Simulation summary

At the r²SCAN+rVV10 level, Al₂Ti₈C₃NO₂ (No. 8) (remark: doubtful: it includes the strain energy of another functional's geometry) shows a ΔEf of -1.56 eV per atom.

At the r2SCAN meta-GGA level, MnK₂Cl₄Br₂ (No. 139) shows a ΔEf of -1.64 eV per atom.

According to WC, AlGa₅N₃As₃ (No. 157) (remark: doubtful: it includes the strain energy of another functional's geometry) has a ΔEf of -0.16 eV per atom.

At the SevenNet-0 (machine-learned potential) level, Ga₈N (gallium nitride) (No. 139) shows a ΔEf of 0.11 eV per atom.

According to DFT (PBEsol), Zr2CuZn6 (P-3m1) has a ΔEf of -0.23 eV per atom.

At the MACE-MPA-0 (machine-learned potential) level, SnSr₃Ba₃GeO₂ (No. 166) shows a ΔEf of -1.43 eV per atom.

At the DFT (PBEsol) level, Ta₄Ru₅Co intermetallic (No. 12) shows a ΔEf of -0.30 eV per atom.

According to vdW-DF2, SnRh₂Ca₂SiN₂ (No. 11) (remark: doubtful: it includes the strain energy of another functional's geometry) has a ΔEf of -0.72 eV per atom.

According to r²SCAN+rVV10, a two-dimensional crystal of TaHfS₂Se₂ (No. 8) (1-layer slab) (remark: doubtful: it includes the strain energy of another functional's geometry) has a ΔEf of -1.28 eV per atom.

At the DFT-LDA level, LaNi₂Ga intermetallic (No. 194) (remark: doubtful: it includes the strain energy of another functional's geometry) shows a ΔEf of -0.51 eV per atom.

At the DFT-LDA level, Ni9GeSb2 (P4/mmm) (remark: doubtful: it includes the strain energy of another functional's geometry) shows a ΔEf of -0.23 eV per atom.

According to PET-OMAD-S (machine-learned potential), a two-dimensional crystal of Hf₃S₂Se₃Te (No. 8) (1-layer slab) (remark: doubtful: it includes the strain energy of another functional's geometry) has a ΔEf of -1.32 eV per atom.

At the DFT (PBEsol) level, Sr3SiCl2 (Immm) shows a ΔEf of -1.45 eV per atom.

According to vdW-DF, Mn₂FeAl₃ intermetallic (No. 123) (remark: doubtful: it includes the strain energy of another functional's geometry) has a ΔEf of -0.24 eV per atom.

At the HSE06+D3(BJ) level, Sn₂Nb₂Te₅SSe₂ (No. 8) (remark: doubtful: it includes the strain energy of another functional's geometry) shows a ΔEf of -0.39 eV per atom.

At the DFT (PBEsol) level, Rh6Al6Si2Ge (R-3) shows a ΔEf of -0.78 eV per atom.

According to PET-OMAD-S (machine-learned potential), ordered Sb₂Se₁.₅Te₁.₅ (No. 71) has a ΔEf of -0.06 eV per atom.

At the r²SCAN+SOC level, IrLaGe₂Si (No. 107) shows a ΔEf of -0.79 eV per atom.

At the DFT-LDA level, γ-Si₃N₄ (No. 227) (remark: doubtful: it includes the strain energy of another functional's geometry) shows a ΔEf of -1.44 eV per atom. When it is measured, the formation enthalpy is -776 kJ/mol (powder, oxide melt drop solution calorimetry).

According to rVV10, MoWS₂Se₂ (No. 12) has a ΔEf of -0.72 eV per atom.

At the r2SCAN meta-GGA level, cubic Rb3Bi (Fm-3m) shows a ΔEf of -0.47 eV per atom.

According to SevenNet-l3i5 (machine-learned potential), InBi intermetallic (No. 129) has a ΔEf of -0.01 eV per atom.

According to MS0, TiSe2 (Pca21) (remark: doubtful: it includes the strain energy of another functional's geometry) has a ΔEf of -0.97 eV per atom.

At the r²SCAN+SOC level, Ca₂Pd₂Au₃ intermetallic (No. 12) (remark: doubtful: it includes the strain energy of another functional's geometry) shows a ΔEf of -0.69 eV per atom.

At the r2SCAN meta-GGA level, Sc4PTeS2 (Imma) shows a ΔEf of -1.71 eV per atom.

According to MACE-MPA-0 (machine-learned potential), Sc5Bi3S (P63/mcm) has a ΔEf of -0.94 eV per atom.

According to HSE06 hybrid DFT, Hg₄MgSeTe₄ (No. 44) (remark: doubtful: it includes the strain energy of another functional's geometry) has a ΔEf of -0.46 eV per atom.

At the MACE-MPA-0+D3(BJ) (machine-learned potential) level, CdHg₁₁S₁₂ (cadmium mercury sulfide) (No. 6) shows a ΔEf of -0.24 eV per atom.

At the DFT (PBEsol) level, KNa7O4 (Imm2) shows a ΔEf of -1.16 eV per atom.

According to DFT (PBEsol), ordered PbSi₀.₅Ge₃.₅ (No. 44) has a ΔEf of 0.16 eV per atom.

According to HSE06 hybrid DFT, Ta₃Nb₃Co₄Cu₂ intermetallic (No. 139) has a ΔEf of 0.22 eV per atom.

At the AM05 level, Au₂Al intermetallic (No. 36) (remark: doubtful: it includes the strain energy of another functional's geometry) shows a ΔEf of -0.34 eV per atom. When Au2Al (γ) is measured, the formation enthalpy is -104.7 kJ/mol.